Computed values

PBEsol predicts that BaGeNi in P4/nmm, #129 has a mean atomic volume of 26.6 Å³ per atom. Experimentally, BaGeNi (Pnma) has a volume of 25.03 Å³/atom (293 K, diffraction).

r2SCAN+D3(BJ) predicts that S₃Se₅W₄ in P3m1, #156 has a calculated Eg of 0.64 eV.

r2SCAN+D3(BJ) gives FNa₃Te in Pm3̄m, #221 a mean atomic volume of 19.8 Å³ per atom.

r²SCAN gives Bi3O4Br in P4/mmm a lowest optical phonon frequency at Γ (imaginary shown as negative) of 55.11 cm⁻¹, a one-third of the trace of the high-frequency dielectric tensor of 5.973, a direction-averaged n(0) of 2.444 and a birefringence n∥ − n⊥ relative to the optic axis of -0.171.

MGGAC predicts that Co₂RhTi₃ in P4/mmm, #123 has a DOS near EF (about ±0.4 eV) of 0.769 states/eV per atom and a spin polarisation near the Fermi level of 50.42 %.

HSE06 predicts that GePdRhZn in P4mm, #99 has a DOS near EF (about ±0.2 eV) of 0.374 states/eV per atom and a Fermi velocity averaged over the Fermi surface of 4.821 10⁵ m/s.

r²SCAN gives AgBr₂Cs in P4/nmm, #129 (remark: without LO-TO splitting) a highest phonon wavenumber at q = 0 (without LO–TO splitting) of 157 cm⁻¹.

PBEsol predicts that I₅Li₂Rb₃ in Imm2, #44 (using the Cs₃Li₂I₅ cell parameters) (remark: without LO-TO splitting) has a highest phonon wavenumber at q = 0 (without LO–TO splitting) of 293 cm⁻¹.

rSCAN gives Mn2CoGa in F-43m (+3.6% biaxial strain in the (001) plane) a magnetization M of 1.99 μ_B/atom. In the lab, unstrained Mn2CoGa (F-43m) shows a saturation moment per atom of 0.495 μB (polycrystal, 5 K, SQUID).

PET-OMat-S (machine-learned potential) gives CsKH2S2 in Pm a formation enthalpy of -0.79 eV atom⁻¹.

evGW@r2SCAN predicts that Ca3Sc4O9 in R-3 has a calculated Eg of 6.50 eV.

MACE-MPA-0 (machine-learned potential) predicts that AlLuO₇Si₂ in C2, #5 has a bulk modulus B0 of 162 GPa.